W2VSi6 (I4/mmm, No. 139); r²SCAN; volume 13 Å³ per atom
WHfMn2O8(010) surface (Cmmm, No. 65), film thickness 3.5 Å; HSE (remark: not the ground state); mean distance to the nearest neighbour 1.899 Å; distance between the film's outermost nuclei 2.530 Å; shortest distance between two atoms 1.865 Å
Ga7As6Sb (Cm, No. 8), neutral gallium vacancy defect (site 2 of 7), 42-atom simulation cell; GGA-PBEsol; calculated gap between filled and empty levels 0.000 eV
monoclinic manganese metagermanate(001) surface, film thickness 5.2 Å; HISS (remark: not the ground state); ionization potential 6.8 eV
AgCuSc2Ba2Se6 (Pm, No. 6); GGA-PBEsol; energy of mixing from BaScCuSe3 and BaScAgSe3 in the P21/m structure 8.666 meV/atom; hole mass (harmonic mean over directions) 0.484 m_e
ZnGa2O4 (Imma); HSE; calculated widest gap near the Fermi level 3.375 eV; calculated gap between filled and empty levels 3.375 eV
ZnPd8Mg2 (Cmmm, No. 65), substitutional cadmium impurity at the magnesium site, 1 of 6 replaced; PET-OMat-S (machine-learned potential); substitution energy 0.9 eV
WTaHf2Si2 (Pmn21, No. 31); GGA-PBEsol; energy of formation -0.7 eV per atom
La8SiBi5 (I-4), neutral O interstitial, 28-atom cell, from the pure elements; optPBE-vdW (remark: doubtful: it includes the strain energy of another functional's geometry); defect formation energy -5.0 eV
Ir2ZrSi(001) surface (Cmcm, No. 63), film thickness 6.9 Å; GGA-PBEsol; work function 4.7 eV
AuLa3S6 (P-1, No. 2); PBEsol+D3 (remark: doubtful); hole mass (harmonic mean over directions) 0.867 m_e
Zn2AuPd8(001) surface (C2/m, No. 12), film thickness 17.8 Å; r2SCAN+SOC (remark: doubtful: it includes the strain energy of another functional's geometry); surface energy 1.7 J/m²
Ni3Fe (Fmmm, No. 69); HSE; net moment 1.4 μB per atom [experiment: Ni3Fe (Pm-3m): saturation moment per atom = 1.183 μB (magnetic induction)]
AlZn2Y3Mg3, (10-10) surface slab, with a thickness of about 13 Å, orientation given in the ordered crystal's own axes; HSE; density of states within about 0.2 eV of the Fermi level 0.641 states/eV per atom
CrTi4CN4 (R3m, No. 160), substitutional lead impurity at the titanium site (site 2 of 4), 1 of 16 replaced; HSE; net spin moment of the cell 9.811 μB; largest spin moment on one atom 2.542 μB
CaCu4In8 (C2/m), neutral In vacancy (site 1 of 4), 26-atom cell; GGA-PBEsol; density of states within about 0.4 eV of the Fermi level 0.332 states/eV per atom
VTa3N4 (P-6m2, No. 187), neutral antisite tantalum on the vanadium sublattice, 32-atom simulation cell, with respect to the elemental phases; PET-OMat-S (machine-learned potential); defect formation energy -0.3 eV
ScBiO4 (Cmmm), Y substituting for Sc, 1 in 4; HSE (remark: doubtful); calculated widest gap near the Fermi level 1.888 eV
InCdZn6Ca8 (Cmmm, No. 65); r²SCAN; mean distance from Cd to its 8 nearest neighbours 3.235 Å
Zn5CuIr2 (I4/mmm, No. 139), neutral zinc vacancy defect (next to 4 Ir and 8 Zn), 32-atom simulation cell; GGA-PBEsol; density of states within about 0.4 eV of the Fermi level 0.335 states/eV per atom
LuSeH (P-6m2, No. 187); r²SCAN; calculated band gap 1.9 eV
Pd7Fe (Fm-3m, No. 225), neutral antisite iron on the palladium sublattice (next to 12 Pd), 32-atom simulation cell; GGA-PBEsol; density of states within about 0.4 eV of the Fermi level 1.136 states/eV per atom; spin polarisation near the Fermi level -28.28 %; net spin moment of the cell 25.27 μB; largest spin moment on one atom 3.397 μB
Sn3Ti2Se10 (P-1, No. 2), substitutional iodine impurity at the selenium site (site 2 of 5), 1 of 20 replaced; rVV10; substitution energy -0.7 eV
Mo3Si4Ge2 (C2, No. 5); HSE; calculated band gap 0.5 eV